How well do first-principles methods describe GaTeCl (Pnnm)?

### Volume
| source | value | notes |
|---|---|---|
| r2SCAN+D3(BJ)-ATM | 29.09 Å³/atom | calculated |
| DFT-r2SCAN | 30.18 Å³/atom | calculated |
| rev-vdW-DF2 | 28.93 Å³/atom | calculated |
| r2SCAN+rVV10 | 28.67 Å³/atom | calculated |
| vdW-DF-cx | 28.52 Å³/atom | calculated |
| HSE06+D3 | 27.75 Å³/atom | calculated |
| PBE+D3(BJ) | 28.26 Å³/atom | calculated |
| r2SCAN+D3(BJ) | 28.76 Å³/atom | calculated |
| PET-OMat-S+D3(BJ) (machine-learned potential) | 28.47 Å³/atom | calculated |
| PET-MAD-S 1.6+D3(BJ) (machine-learned potential) | 28.99 Å³/atom | calculated |
| r2SCAN+D4 | 29.04 Å³/atom | calculated |
| DFT-PBE | 33.12 Å³/atom | calculated |
| vdW-DF3-opt2 | 28.55 Å³/atom | calculated |
| SevenNet-l3i5+D3(BJ) (machine-learned potential) | 29.04 Å³/atom | calculated |
| lab | 28.80 Å³/atom | diffraction |